Computed values

Pd13Ga5 (C2/m, monoclinic); r²SCAN (remark: metallic, and in good metals electrons carry most of the heat); Pugh's ratio B/G: 3.18; longitudinal sound velocity: 4.70 km s⁻¹; transverse wave speed c_T: 2.21 km s⁻¹; average acoustic velocity: 2.49 km s⁻¹; Θ_D: 303 K; κ_L,min: 0.85 W/(m·K)
K2CdZrSe4 (P2/m, monoclinic); r²SCAN+rVV10; enthalpy of formation: -1.36 eV/atom
Ca2CuRhO6 (P2_1/c, monoclinic); r²SCAN; magnetization: 0.42 T; Fermi-level spin polarization: -100 %
FrRh5S8 (C2/m); r²SCAN shifted to the HSE06 gap; refractive index in the long-wavelength limit: 3.63; high-frequency dielectric constant: 13.1; refractive index at 589 nm: 4.96; long-wavelength refractive-index anisotropy: 0.366; refractive-index anisotropy at 589 nm: 1.812; photon energy at which the direct absorption coefficient reaches 1 μm⁻¹: 1.71 eV
Te6O11Cl2 (Cmcm); r²SCAN+rVV10; mean atomic volume: 16.0 Å³ per atom [observed: Te6O11Cl2 (P21/m): volume 16.12 Å³/atom (diffraction)]
Sc4Zn3Ga (R-3m, rhombohedral); r²SCAN; shear modulus: 51.6 GPa; E: 128 GPa; Poisson coefficient: 0.24; crystallographic density D_x: 5.00 g/cc; bulk modulus: 83.6 GPa; elastic anisotropy index Aᵁ: 1.4
Zr2Ti (Pnma, orthorhombic); r²SCAN; width of the photon-energy range with hyperbolic dispersion: 0.00 eV; mean imaginary part of the interband dielectric function from 800 to 2500 nm: 56
Y12Co6Pd (Im-3, cubic); r²SCAN; volume dependence of the magnetic moment, ∂ln m/∂ln V: 4.44; bulk modulus: 52.2 GPa